First-principles data

1. intermetallic Mg2PtPd [Fm-3m, cubic], under uniaxial strain of -1% in the [111] direction: SevenNet-l3i5 (machine-learned potential) energy relative to the unstrained cell 0.581 meV/atom, uniaxial stress, positive in tension -1.183 GPa
2. VTaO4 (vanadium tantalum oxide) [Cmmm, orthorhombic], under uniaxial strain of -1.2% in the [001] direction: PET-OMat-S (machine-learned potential) energy relative to the unstrained cell 1.521 meV/atom, uniaxial stress, positive in tension -3.680 GPa
3. ZrWAg2S4 (zirconium tungsten silver sulfide) [P3m1, trigonal], 0.5 GPa: PBE+D3(BJ) lattice constant a 3.289 Å, lattice constant c 15.42 Å, density 7.117 g/cm³, mean distance to the nearest neighbour 2.461 Å, shortest distance from W to its first shell of neighbours 2.426 Å, longest distance from W to its first shell of neighbours 2.466 Å
4. BaNiO3-type barium titanium trisulfide, under uniaxial strain of +1% in the [1-100] direction: DFT-PBE theoretical band gap 0.00 eV [observed: unstrained BaTiS3 (P63/mmc): band gap = 0.27 eV (lowest infrared absorption edge)]